{"formula": "Ir2 O6 Ra1", "sg": "P-31m, trigonal", "xc": "r²SCAN", "net spin moment [μB/atom]": 0.00}
{"formula": "Cs1 O5 Pu1 Sr2", "sg": "Immm, orthorhombic", "xc": "r²SCAN+U", "net spin moment [μB/atom]": 0.00}
{"formula": "Ce1 Cu1 Si1", "sg": "P63/mmc, hexagonal", "xc": "r²SCAN", "net spin moment [μB/atom]": 0.35, "observed": "saturation moment per atom 0.4 μB (powder, 4.2 K, magnetization to 35 T extrapolated to zero field)"}
{"formula": "Am1 O4 Rb4", "sg": "C2/m, monoclinic", "xc": "r²SCAN+rVV10", "net spin moment [μB/atom]": 0.00}
{"formula": "Co1 Ga1 Mg1", "sg": "I4mm, tetragonal", "xc": "r²SCAN", "net spin moment [μB/atom]": 0.00}
{"formula": "CuCo2O4 (copper cobaltite)", "sg": "R3m, rhombohedral", "xc": "r²SCAN+U", "net spin moment [μB/atom]": 0.00}
{"formula": "Mo6Fe11C5", "sg": "C2/m", "xc": "r²SCAN", "net spin moment [μB/atom]": 1.29}
{"formula": "Mn2 Ni3 O24 P6 V1", "sg": "R3, rhombohedral", "xc": "r²SCAN+U", "net spin moment [μB/atom]": 0.36}